First-principles data

rhombohedral Li2 Mn3 Ni1 O8 [#166] by PBE (remark: not the ground state) => volume 10.0 Å³/atom
zinc-blende HfC [#216] by LDA => volume 15.3 Å³/atom
delafossite YCuO2 [#166], -0.5% uniaxial strain along [0001] by SevenNet-0 (machine-learned potential) => volume 15.7 Å³/atom
tetragonal Cu1 O1 [#131] by r²SCAN => volume 10.8 Å³/atom; vs experimental value: Cu1 O1 (C2/c): volume = 10.11 Å³/atom (diffraction)
trigonal Mo1 O9 W2 [#164] by PET-OMat-S (machine-learned potential) => volume 14.2 Å³/atom
GaBNSb [Pmn21] by PBEsol => volume 14.7 Å³/atom
HfTi2N3 [Immm] by PBE => volume 10.4 Å³/atom
K2TaF4Cl2 [P4/mmm] by MACE-MPA-0 (machine-learned potential) => volume 22.3 Å³/atom
SrMg2N2 [P-3m1], -1.2% biaxial strain in the (0001) plane by MACE-MPA-0+D3(BJ) (machine-learned potential) => volume 14.0 Å³/atom
SC16 GaAs by r²SCAN => volume 21.1 Å³/atom; vs experimental value: GaAs (F-43m): volume = 22.59 Å³/atom (diffraction)
CsCl-type LiAg [Pm-3m], -2% uniaxial strain along [110] by vdW-DF-C09 => volume 14.9 Å³/atom; vs experimental value: unstrained LiAg (Pm-3m): volume = 15.90 Å³/atom (diffraction)
monoclinic O5 Sn1 W1 [#6], -1.6% biaxial strain in the (001) plane by r²SCAN => volume 13.2 Å³/atom
trigonal Pb3 S1 Se2 [#164] by LDA => volume 26.1 Å³/atom
Cr2AlC MAX phase, at 3 GPa by r²SCAN => volume 10.7 Å³/atom
orthorhombic ordered WGe0.5Si1.5 [#38] by PBEsol => volume 13.8 Å³/atom
monoclinic Si5 Ti1 W3 [#8] by PBEsol => volume 13.9 Å³/atom